formula, space group, observed, method, ΔEf [eV per atom]
C18H17F3N2, "P-1, #2", -, r2SCAN+rVV10, -0.2
SrLi2Br4, "C2/m, #12", -, r2SCAN+rVV10, -2.0
Rh4InSb3, Pm, -, DFT-r2SCAN, -0.5
TiHoGe, "P4/nmm, #129", -, DFT-r2SCAN, -0.8
TlTmS2O8, "C2/m, #12", -, DFT-r2SCAN, -2.1
InPtZr6, "Pm-3, #200", -, DFT-r2SCAN, -0.4
MgPd14Bi, P4/mmm, -, DFT-r2SCAN, -0.2
Bi2MnSnO6, R3, -, r2SCAN+U, -1.7
C30H18N4O6, "P1, #1", -, r2SCAN+rVV10, 0.0
ZnH4C4O4, "C2/c, #15", -, DFT-r2SCAN, -0.8
BaIrCl6, C2/c, -, r2SCAN+rVV10, -1.6
HgCuLi2F8, "C2/m, #12", -, DFT-r2SCAN, -2.0
Ag2NaCs3P2, "Pm, #6", -, r2SCAN+rVV10, -0.4
Zn2Rh3Mn, "Cmmm, #65", -, DFT-r2SCAN, -0.5
ZnCdPt2, "P4/mmm, #123", -, DFT-r2SCAN, -0.5
OsTl2Br2Cl4, "C2/m, #12", -, r2SCAN+rVV10, -0.9
Ag2Mn(BO3)2, R-3, -, r2SCAN+U, -1.7
PdRb2Sb2, "Cmcm, #63", -, r2SCAN+rVV10, -0.6
NpTh2Ba3N6, "C2/m, #12", -, DFT-r2SCAN, -1.3
La3CuSi2, Pnma, -, DFT-r2SCAN, -0.6
ScCdTlTe3, "P2_1/m, #11", -, r2SCAN+rVV10, -0.8
Ga6Fe6Ti, "Immm, #71", -, DFT-r2SCAN, -0.2
ThNaRbSe3, "P2_1/m, #11", -, r2SCAN+rVV10, -1.7
GaCrF5, C2/c, -, r2SCAN+U, -2.8
Tl2ScLi, "P4/mmm, #123", -, DFT-r2SCAN, -0.3
Nb4SiTe4, "Pbam, #55", -, r2SCAN+rVV10, -0.7
RuGa2, Fddd, "formation enthalpy = -123 kJ/mol, or -0.4249 eV/atom (powder, high-temperature direct synthesis calorimetry)", DFT-r2SCAN, -0.4
In2Pt4Pd2B, "I4/mmm, #139", -, DFT-r2SCAN, -0.5
Pt3Ir3Ti2, "Pmmm, #47", -, DFT-r2SCAN, -0.9
MnRu3Al2, Cmmm, -, DFT-r2SCAN, -0.5
Ga2Ca3Si3, "Cmcm, #63", -, DFT-r2SCAN, -0.5
C19H18N2, "P-1, #2", -, r2SCAN+rVV10, 0.0